Simulation summary

| Formula | Symmetry | System | Theory | Remark | Result | experimental value |
|---|---|---|---|---|---|---|
| Hf₂Cu₂GeSiBiSb | No. 24 | - | PET-OMat-S (machine-learned potential) | - | formation energy per atom -0.18 eV atom⁻¹ | - |
| Sc$_4$Zr | I4/m | (110) surface, 10.1 Å thick film | HISS | - | electronic density of states near the Fermi level (within about 0.2 eV) 0.907 states/eV per atom | - |
| TiPt$_2$Zn$_2$ | C2/m | - | SevenNet-l3i5 (machine-learned potential) | - | formation energy per atom -0.67 eV atom⁻¹ | - |
| FeSb4 | C2 | Pt substituting for Fe, 1 in 6 | HSE06 hybrid DFT | - | calculated widest band gap in the vicinity of the Fermi level 0.701 eV; calculated ε(lowest unoccupied) − ε(highest occupied) 0.000 eV | - |
| Ag2CuIn4 | C2/m | (001) surface, 10.8 Å film | DFT-LDA | doubtful | electronic density of states near the Fermi level (within about 0.2 eV) 0.429 states/eV per atom | - |
| WRh$_2$Co | - | (100) film, film thickness ca. 8 Å, {0001} surface in the underlying hexagonal setting, Ir substitution at the outermost Co positions | GAM | doubtful | workfunction 5.13 eV | - |
| MgGa$_2$GeO$_6$ | C2/c | (100) surface, 8.3 Å thick film | GAM | - | ionization potential (IP) 7.19 eV | - |
| W$_2$RuCuAl$_4$ | Pmm2 | neutral vacancy on the Al sublattice (next to 6 Al, 2 Ru and 4 W), 32-atom supercell | r2SCAN meta-GGA | - | electronic density of states near the Fermi level (within about 0.4 eV) 0.463 states/eV per atom | - |
| CsClF$_2$ | R-3m | substitutional S impurity at the Cl site, 1 out of 8 | GGA-PBEsol | - | total spin moment m$_s$ of the cell 1 μ_B; largest atomic spin magnetic moment 0.370 μ_B | - |
| Li3AgF4 | Pm-3m | - | r2SCAN meta-GGA | - | effective mass of electrons 0.59 m_0 | - |
| Pb$_4$Se$_3$Te | Fmmm | - | r2SCAN meta-GGA | - | calculated bandgap energy 0.56 eV | - |
| MgVI$_4$ | - | neutral I-on-vanadium antisite in a sheet, 36-atom supercell | HSE06 hybrid DFT | - | E$_{vac}$ − E$_{CBM}$ 5.09 eV | - |
| PbCo$_2$F$_6$ | P-31m | neutral vacancy on the F sublattice, 27-atom supercell | r2SCAN meta-GGA | - | total spin moment m$_s$ of the cell 17 μ_B; largest atomic spin magnetic moment 2.766 μ_B | - |
| HgZn$_2$S$_2$Se | R3m | (11-20) surface, 7.9 Å thick film | HISS | - | calculated direct band gap 2.732 eV | - |
| FeNi$_4$Zn$_3$ | P4/mmm | - | SevenNet-0 (machine-learned potential) | - | elastic stiffness c44 64.77 GPa; Poisson's ratio from the Hill-averaged bulk and shear moduli 0.378 | - |
| Bi$_3$O$_4$Br | P4/mmm | - | evGW@r2SCAN | - | calculated widest band gap in the vicinity of the Fermi level 1.660 eV; calculated ε(lowest unoccupied) − ε(highest occupied) 1.660 eV | - |
| Hf$_2$PtSi$_2$ | P4/mbm | (100) surface, 12.6 Å thick film | GGA-PBEsol | - | electronic density of states near the Fermi level (within about 0.2 eV) 0.459 states/eV per atom | - |
| CoPt$_2$ | P-62m | (10-10) surface, 6.3 Å thick film | HSE06 hybrid DFT | - | net spin moment 1.05 μB/atom | - |
| TaVO5 | Pmc21 | neutral Ta vacancy, 28-atom cell | DSH | doubtful | calculated widest band gap in the vicinity of the Fermi level 1.324 eV | - |
| O3-lithium chromium oxide | - | - | r2SCAN meta-GGA | not the ground state | largest atomic spin magnetic moment 2.871 μ_B | ordered moment = 2.68 μB (for Cr, neutron diffraction) |
| Sr$_2$Sn | Pnma | (001) surface, 5.0 Å thick film | GGA-PBEsol | - | ionization potential (IP) 0.78 eV | - |
| SrNi4P2 | Cmmm | (100) surface, 9.7 Å film | PET-OMat-S (machine-learned potential) | - | specific surface energy 1.26 J m-2 | - |
| Ba$_3$Fe$_2$InO$_9$ | P-3m1 | - | PBEsol+DMFT | - | largest screened d-shell local moment in the paramagnetic phase 3.427 μ_B; largest equal-time local magnetic moment of any d shell 3.632 μ_B | - |
| Ba8Pt5 | Amm2 | - | HSE06 hybrid DFT | - | electronic density of states near the Fermi level (within about 0.4 eV) 0.494 states/eV per atom | - |
| Ba2Zn4AlSn3 | C222 | Cu substituting for Zn (site 2 of 3), 1 in 12 | GGA-PBEsol | - | electronic density of states near the Fermi level (within about 0.4 eV) 0.313 states/eV per atom | - |
| Ca$_3$Mg$_2$In$_2$ | Immm | (010) surface, 10.0 Å thick film | GGA-PBEsol | - | workfunction 3.53 eV | - |
| NbSnPtS$_6$ | P3m1 | neutral vacancy on the S sublattice (site 2 of 6), 36-atom supercell | rVV10 | - | electronic density of states near the Fermi level (within about 0.4 eV) 0.261 states/eV per atom | - |
| Co$_2$Te$_2$ClBr | Pmm2 | sheet, 2L | HSE06 hybrid DFT | - | net spin moment 0.12 μB/atom | - |
| TaCu$_3$Zn$_2$ | P4/mmm | neutral Cu-on-Ta antisite, 24-atom simulation cell, with respect to the elemental phases | r2SCAN meta-GGA | doubtful | E$_f$ 0.93 eV | - |
| RhAl4Ge | I41/amd | - | SCAN+rVV10 | doubtful: it includes the strain energy of another functional's geometry | formation energy per atom -0.51 eV atom⁻¹ | - |
| Nb$_2$Co$_3$Zn$_2$ | R-3m | - | MACE-MPA-0 (machine-learned potential) | without LO-TO splitting | top zone-centre optical mode 244 cm^-1 | - |
| post-perovskite magnesium metagermanate | - | substitutional Co impurity at the Ge site, 1 out of 6 | GGA-PBEsol | doubtful | calculated widest band gap in the vicinity of the Fermi level 1.026 eV | undoped MgGeO3 (Pbca): optical gap = 5.68 eV (polycrystal, 295 K, diffuse reflectance) |